Compound, Space group, System, measured, Theory, Remark, Calculated band gap [eV]
Fr4SbAs5, Cm, -, -, HSE06, -, 0.9
SbTeSe, C2/m, "(100) face, 18.8 Å thick layer", -, HSE12s, -, 0.0
MoTlOI4, C2, "2D form, 3-layer slab", -, r2SCAN, not the ground state, 0.4
Ti2Ru5Al3, P2/m, "(110) face, 11.1 Å thick layer", -, r2SCAN, -, 0.0
paramontroseite VO2, -, "(100) face, 4.6 Å thick layer", "bulk VO2 (phase not stated): optical gap = 0.6 eV (semiconducting low-temperature phase, approximate, gradual absorption edge, optical absorption)", PBEsol, -, 0.0
InGaAs2, Pmc21, "(010) face, 7.2 Å thick layer", "Ga0.5In0.5As (alloy): band gap = 0.8 eV (polycrystal, 100 K, direct, n = 5e16 to 2.5e18 cm-3, photoconductivity)", HSE06, -, 1.6
LiCu2TaS4, P-42m, -, -, DD-RSH-CAM, -, 3.7
Ba2N, R-3m, "(10-11) face, 16.8 Å thick layer", "bulk Ba2N (R-3m): band gap = 0 eV (metallic, no gap)", HSE06, -, 0.0